DFT-PBEsol run on cubic strontium zirconium oxide (Pm3̄m, cubic) finished: theoretical smallest direct gap = 3.581 eV
HSE06@PBE run on Ba₂LaAg₅Se₆ (C2/m, monoclinic) finished: theoretical smallest direct gap = 2.163 eV
DFT-PBE run on CdZnSnO4 (Pmc21), at 4 GPa finished: theoretical smallest direct gap = 0.758 eV
optB86b-vdW run on HfSiC₂ (P3m1, trigonal) finished: theoretical smallest direct gap = 0.924 eV
DFT-PBE run on B-niobia, under uniaxial strain of +0.8% in the [010] direction finished: theoretical smallest direct gap = 2.701 eV [experiment: unstrained Nb2O5 (orthorhombic, Pbam): band gap 3.5 eV]
HSE06@PBE run on Sr₂HfZrO₆ (Pmna, orthorhombic) finished: theoretical smallest direct gap = 5.643 eV
GFN1-xTB (tight binding) run on GeSi₂ (C2/m, monoclinic), under uniaxial strain of +1.2% in the [100] direction finished: theoretical smallest direct gap = 0.790 eV
HSE06@PBE run on In₂AlN₃ (Cm, monoclinic) finished: theoretical smallest direct gap = 1.569 eV
WC run on BaSrTi2O6 (Fm-3m) finished: theoretical smallest direct gap = 1.697 eV [experiment: BaSrTi2O6 (alloy, Pm-3m): smallest direct gap 3.96 eV (film, optical transmittance)]
DFT-PBEsol run on HgZnF₄ (I4₁/amd, tetragonal) finished: theoretical smallest direct gap = 1.455 eV
HSE06@PBE run on Sn₄S₂SeTe (Pm, monoclinic), -1.5% (001) biaxial strain finished: theoretical smallest direct gap = 1.084 eV
PBE+D3 run on zinc(II) selenide (P6₃mc, hexagonal) finished: theoretical smallest direct gap = 1.245 eV [experiment: ZnSe (F-43m): band gap 2.6 eV (300 K)]
PBE+D3(BJ) run on HfSnCl₈ (P2, monoclinic), uniaxial [100] strain of -4.5%, laterally clamped finished: theoretical smallest direct gap = 2.464 eV
hybrid DFT (HSE06) run on Sc₃AlGaN₅ (Imm2, orthorhombic), +2.25% (010) biaxial strain finished: theoretical smallest direct gap = 2.212 eV
HSE06@PBE run on Mg₂SnGeN₄ (Pc, monoclinic), under uniaxial strain of -1% in the [001] direction finished: theoretical smallest direct gap = 3.010 eV
HSE06@PBE run on Al₃PAs₂ (Imm2, orthorhombic), under uniaxial strain of -0.5% in the [010] direction finished: theoretical smallest direct gap = 2.278 eV
DFT (LDA) run on gallium(III) nitride (P6₃/mmc, hexagonal) finished: theoretical smallest direct gap = 2.092 eV [experiment: GaN (hexagonal, P63mc): band gap 3.5 eV (0 K)]
DFT (r2SCAN) run on barium monoselenide (Fm3̄m, cubic), lattice parameters set to PbSe values finished: theoretical smallest direct gap = 1.975 eV [experiment: unstrained BaSe (NaCl structure, Fm-3m): smallest direct gap 3.66 eV (2 K, at X)]
B3LYP+D3(BJ) run on zinc-blende CdTe (F-43m), +3.6% uniaxial strain along [001] finished: theoretical smallest direct gap = 1.793 eV [experiment: unstrained CdTe (F-43m): band gap 1.56 eV (0 K)]
DFT-PBEsol run on MgCd₅Se₆ (P3m1, trigonal) finished: theoretical smallest direct gap = 0.728 eV
HSE06@PBE run on TlSe-type thallium indium telluride finished: theoretical smallest direct gap = 1.143 eV
hybrid DFT (HSE06) run on HfZrS3Se, sheet finished: theoretical smallest direct gap = 1.488 eV
DFT (r2SCAN) run on γ-cuprous bromide (F4̄3m, cubic), +2% (111) biaxial strain finished: theoretical smallest direct gap = 0.844 eV [experiment: unstrained CuBr (F-43m): band gap 2.94 eV (298 K)]
revTPSS run on Sc2GeSiO7 (Cm), at 4 GPa finished: theoretical smallest direct gap = 4.898 eV